Simulation summary

Experiment gives CuInSe2 (I-42d) a Poisson's ratio of 0.35 (polycrystal, 295 K, from pulse-echo speeds of sound), a longitudinal speed of sound of 3.77 km/s (diamond-like, literature experiment), a transverse speed of sound of 2.1 km/s (diamond-like, literature experiment) and a Debye temperature of 218 K (chalcopyrite). alpha-CuInSe₂ was studied in r²SCAN, where its elastic stiffness coefficient c44 equals 33.07 GPa, its VRH Poisson's ratio equals 0.333, its longitudinal wave velocity of the polycrystalline aggregate equals 4.034 km s⁻¹, its isotropic aggregate VS equals 2.018 km s⁻¹ and its elastic Debye temperature θD equals 231.8 K.
intermetallic MgTiPd₂ in Fm3̄m, No. 225 was studied in BEEF-vdW, where its elastic stiffness coefficient c44 equals 55.14 GPa, its VRH Poisson's ratio equals 0.356, its longitudinal wave velocity of the polycrystalline aggregate equals 4.796 km s⁻¹, its isotropic aggregate VS equals 2.270 km s⁻¹ and its elastic Debye temperature θD equals 300.0 K.
intermetallic CaScCu₂Ga₂ in P3̄m1, No. 164 was studied in SevenNet-0 (machine-learned potential), where its elastic stiffness coefficient c44 equals 16.11 GPa, its VRH Poisson's ratio equals 0.336, its longitudinal wave velocity of the polycrystalline aggregate equals 4.081 km s⁻¹, its isotropic aggregate VS equals 2.031 km s⁻¹ and its elastic Debye temperature θD equals 254.8 K.
Within MACE-MPA-0 (machine-learned potential), intermetallic MgSc₂Hf in P4/mmm, No. 123 is found to have an elastic stiffness coefficient c44 of 56.51 GPa, a VRH Poisson's ratio of 0.240, a longitudinal wave velocity of the polycrystalline aggregate of 4.415 km s⁻¹, an isotropic aggregate VS of 2.582 km s⁻¹ and an elastic Debye temperature θD of 298.9 K.
Within PET-MAD-S 1.6 (machine-learned potential), MgHg4Se5 in I-4m2 is found to have an elastic stiffness coefficient c44 of 20.42 GPa, a VRH Poisson's ratio of 0.370, a longitudinal wave velocity of the polycrystalline aggregate of 3.025 km s⁻¹, an isotropic aggregate VS of 1.374 km s⁻¹ and an elastic Debye temperature θD of 150.0 K.
Within SevenNet-l3i5 (machine-learned potential), NiZnSn₂O₆ (nickel zinc tin oxide) in R3, No. 146 is found to have an elastic stiffness coefficient c44 of 38.73 GPa, a VRH Poisson's ratio of 0.345, a longitudinal wave velocity of the polycrystalline aggregate of 5.771 km s⁻¹, an isotropic aggregate VS of 2.805 km s⁻¹ and an elastic Debye temperature θD of 413.1 K.
MgCdPb2As4 in I-4 was studied in SevenNet-l3i5 (machine-learned potential), where its elastic stiffness coefficient c44 equals 15.25 GPa, its VRH Poisson's ratio equals 0.381, its longitudinal wave velocity of the polycrystalline aggregate equals 3.383 km s⁻¹, its isotropic aggregate VS equals 1.484 km s⁻¹ and its elastic Debye temperature θD equals 159.7 K.
As₂Br₂O₆Ti in P3̄, No. 147 was studied in rVV10, where its elastic stiffness coefficient c44 equals 31.17 GPa and its VRH Poisson's ratio equals 0.251.
Within HSE, KMg4Sb3 in P4/mmm is found to have an elastic stiffness coefficient c44 of -0.08 GPa.
Within LDA, NaMgSb (sodium magnesium antimonide) in F4̄3m, No. 216 is found to have an elastic stiffness coefficient c44 of 23.45 GPa, a VRH Poisson's ratio of 0.245, a longitudinal wave velocity of the polycrystalline aggregate of 4.385 km s⁻¹, an isotropic aggregate VS of 2.548 km s⁻¹ and an elastic Debye temperature θD of 282.0 K.
ordered GaP₀.₂₅As₀.₅Sb₀.₂₅ in I4̄, No. 82 was studied in PET-OMAD-S (machine-learned potential), where its elastic stiffness coefficient c44 equals 49.42 GPa, its VRH Poisson's ratio equals 0.244, its Vickers hardness HV from an empirical formula equals 5.811 GPa, its longitudinal wave velocity of the polycrystalline aggregate equals 4.688 km s⁻¹, its isotropic aggregate VS equals 2.727 km s⁻¹ and its elastic Debye temperature θD equals 315.3 K.
Within GGA-PBEsol, intermetallic LiHfPtTl in F4̄3m, No. 216 is found to have an elastic stiffness coefficient c44 of 90.56 GPa, a VRH Poisson's ratio of 0.311, a longitudinal wave velocity of the polycrystalline aggregate of 3.860 km s⁻¹, an isotropic aggregate VS of 2.022 km s⁻¹ and an elastic Debye temperature θD of 261.5 K.
Within GGA-PBEsol, LiCu₃TiS₄ (lithium copper titanium sulfide) in P4̄3m, No. 215 is found to have an elastic stiffness coefficient c44 of 23.24 GPa, a VRH Poisson's ratio of 0.299, a longitudinal wave velocity of the polycrystalline aggregate of 5.010 km s⁻¹, an isotropic aggregate VS of 2.684 km s⁻¹ and an elastic Debye temperature θD of 342.6 K.
intermetallic Pd₄AuCu in P4/mmm, No. 123 was studied in PET-MAD-S 1.6 (machine-learned potential), where its elastic stiffness coefficient c44 equals 67.27 GPa, its VRH Poisson's ratio equals 0.372, its longitudinal wave velocity of the polycrystalline aggregate equals 4.145 km s⁻¹, its isotropic aggregate VS equals 1.872 km s⁻¹ and its elastic Debye temperature θD equals 255.8 K.
Within MACE-MPA-0 (machine-learned potential), BaGe₂PdSi in I4mm, No. 107 is found to have an elastic stiffness coefficient c44 of 36.93 GPa, a VRH Poisson's ratio of 0.293, a longitudinal wave velocity of the polycrystalline aggregate of 4.087 km s⁻¹, an isotropic aggregate VS of 2.210 km s⁻¹ and an elastic Debye temperature θD of 263.4 K.
Within GFN1-xTB (tight binding), Al₂As₂GaP in I4̄m2, No. 119 is found to have an elastic stiffness coefficient c44 of 41.36 GPa, a VRH Poisson's ratio of 0.288, a Vickers hardness HV from an empirical formula of 4.838 GPa, a longitudinal wave velocity of the polycrystalline aggregate of 5.324 km s⁻¹, an isotropic aggregate VS of 2.904 km s⁻¹ and an elastic Debye temperature θD of 343.2 K.